Calculated properties

Formula & Space group & Case & observed & Functional & Remark & Result \\
\hline
Ru-Co-Ni-Al compound RuCoNiAl$_{3}$ & P3m1 & - & - & r2SCAN meta-GGA & - & density of states within about 0.2 eV of the Fermi energy 0.435 states/eV per atom; direction-averaged ω$_{p}$ 4.187 eV; in-plane Drude plasma frequency 4.194 eV; bare c-axis plasma frequency ω$_{p}$,c 4.173 eV; directionally averaged resistivity–mean free path product 15.14 10⁻¹⁶ Ω m²; resistivity–mean free path product in the basal plane 14.65 10⁻¹⁶ Ω m² \\
LaAl & Pm-3m & on the lattice of YAl & unstrained LaAl (Cmcm): band gap = 0 eV (a metal, no gap) & GW (G₀W₀@PBEsol) & - & theoretical band gap E$_{g}$ 0.00 eV \\
ordered Ba$_{0.5}$Ca$_{0.5}$ZnAl & P$\bar{3}$m1 & - & - & HSE06 hybrid DFT & - & density of states within about 0.2 eV of the Fermi energy 0.393 states/eV per atom; G$_{VRH}$ 31.99 GPa; Hill Young's modulus E$_{H}$ 76.41 GPa; second-order elastic constant C$_{11}$ 103.8 GPa; second-order elastic constant C$_{12}$ 20.94 GPa; second-order elastic constant C$_{13}$ 14.23 GPa \\
SrGeSb$_{2}$O$_{8}$ & C2/m & - & - & HSE06 hybrid DFT & without LO-TO splitting & highest phonon wavenumber at q = 0 (without LO–TO splitting) 856 cm⁻¹ \\
PbSi5C2 & Amm2 & - & - & GFN1-xTB (tight binding) & - & density of states within about 0.2 eV of the Fermi energy 0.356 states/eV per atom; G$_{VRH}$ 47.09 GPa; Hill Young's modulus E$_{H}$ 123.3 GPa; VRH Poisson's ratio 0.309; longitudinal acoustic velocity (polycrystalline average) 6.148 km/s; transverse acoustic velocity v$_{T}$ in polycrystalline form 3.233 km/s \\
SrHfNbVO$_{8}$ & Cm & - & - & HSE12s+SOC & - & cell volume per atom 16.0 Å³/atom \\
BaVAsO6 & P312 & - & - & PET-OMAD-S (machine-learned potential) & - & cell volume per atom 13.8 Å³/atom \\
CoPdSn2 & P-3m1 & - & - & GGA-PBEsol & - & lowest optical-branch frequency at the BZ center (negative for an imaginary mode) 141.5 cm⁻¹; basal-plane ρ$_{e}$-ph at 300 K 7.873 micro-ohm cm; c-axis ρ$_{e}$-ph at 300 K 27.91 micro-ohm cm; EPC constant λ 0.324; electron mean free path λ (300 K) 9.448 nm \\
B$_{2}$NAs & P$\bar{4}$m2 & -0.8% uniaxial strain along [001] & - & optPBE-vdW & - & E$_{strained}$ − E$_{unstrained}$ 0.784 meV/atom; tension-positive uniaxial stress -3.074 GPa \\
ordered Ga$_{0.25}$Al$_{0.75}$P$_{0.5}$As$_{0.5}$ & R3m & on the lattice of GaAl3P2Sb2 & - & HSE06 hybrid DFT & - & theoretical minimum direct energy gap 1.603 eV \\
ordered SnPbS$_{0.5}$SeTe$_{0.5}$ & Pmm2 & - & - & TASK & - & hole effective mass (harmonic mean over directions) 0.106 m0 \\
Sc-Ni-Sn compound ScNiSn & F$\bar{4}$3m & - & - & WC & - & density of states within about 0.2 eV of the Fermi energy 1.070 states/eV per atom; average Fermi velocity 2.838 10⁵ m/s \\
LaAlCO & R$\bar{3}$m & - & - & DFT-LDA & - & hole effective mass (harmonic mean over directions) 0.759 m0 \\
Zr-Zn-Ag compound ZrZnAg & I4mm & - & - & PET-OMAD-S (machine-learned potential) & - & lowest optical-branch frequency at the BZ center (negative for an imaginary mode) 122.2 cm⁻¹ \\
Au-Co-Ni compound Au$_{10}$CoNi & I4/mmm & - & - & PET-OMat-S (machine-learned potential) & not the ground state & ΔH$_{f}$ 0.06 eV atom⁻¹ \\
beryllium zinc cadmium telluride (BeZnCdTe$_{3}$) & Cc & - & - & HSE06 hybrid DFT & - & theoretical band gap E$_{g}$ 2.50 eV \\